Simulation summary

crystal, space group, functional, remark, E_f [eV per atom], expt.
trigonal Mg₈TaNb₃O₁₈ (magnesium tantalum niobium oxide), P3, DFT (r2SCAN), -, -3.1, -
orthorhombic GdInO₃, -, DFT-PBEsol, -, -2.6, -
orthorhombic ZrCoGe (zirconium cobalt germanide), Pnma, r²SCAN+rVV10, -, -0.7, -
monoclinic Cu₂ZnIn₂Se₂S₃, Cm, r²SCAN+D4, doubtful: it includes the strain energy of another functional's geometry, -0.7, -
Sc4Pd2Al, R-3m, MS-B86bl, -, -0.6, -
triclinic VTeSe₄, P-1, TM, doubtful: it includes the strain energy of another functional's geometry, -0.4, -
triclinic BiSb₃Se₈, P1, r²SCAN+D3(BJ), -, -0.3, -
orthorhombic InGa₄P₄Sb, Imm2, PET-OMat-S+D3(BJ) (machine-learned potential), -, -0.3, -
C40 TiSi2, P6222, DFT (LDA), -, -0.7, TiSi2 (Fddd): formation enthalpy -42.9 kcal/mol (298 K)
triclinic ordered Rb₀.₅K₀.₅Cl₂, P-1, DFT-PBEsol, -, -1.4, -
orthorhombic intermetallic V₆MoWMn₈, Fmmm, DFT-PBEsol, -, -0.2, -
monoclinic intermetallic Pt₉Ag₅Au, Cm, SOGGA, doubtful: it includes the strain energy of another functional's geometry, 0.0, -
tetragonal intermetallic Zr₅Al₃, I4/mcm, r²SCAN+SOC, doubtful: it includes the strain energy of another functional's geometry, -0.4, formation enthalpy -384 kJ/mol (Knudsen effusion)
rhombohedral YMo₃WCu₃O₁₂, R-3, DFT-PBEsol, -, -1.7, -
orthorhombic intermetallic MgLa₃Al, Cmcm, hybrid DFT (HSE06), doubtful: it includes the strain energy of another functional's geometry, -0.2, -
tetragonal Hf₂CrSi₂ (hafnium chromium silicide), P4/mbm, DFT (LDA), doubtful: it includes the strain energy of another functional's geometry, -0.7, -
rhombohedral Al₃B₄N₇, R3m, WC, doubtful: it includes the strain energy of another functional's geometry, -1.0, -
tetragonal LiAg₃Pb₄Te₄F₄, I-42m, vdW-DF-cx, doubtful: it includes the strain energy of another functional's geometry, -1.1, -
tetragonal LaScVAsO₈, I-4m2, DFT (LDA), doubtful: it includes the strain energy of another functional's geometry, -2.9, -
AgCd2TlS4, I-42m, WC, -, -0.4, -
tetragonal intermetallic PtSn₄, P4/nbm, PET-OMAD-S (machine-learned potential), -, -0.3, -
monoclinic InGa₃As₂Sb₂, Cm, PET-OMat-S (machine-learned potential), -, -0.2, -
tetragonal intermetallic Y₃Cu, P4/mmm, MACE-MPA-0 (machine-learned potential), -, -0.1, -
MnCr3Ga2, Amm2, DFT (r2SCAN), "doubtful: a missing or small moment may come from starting with too little spin, or none", 0.1, -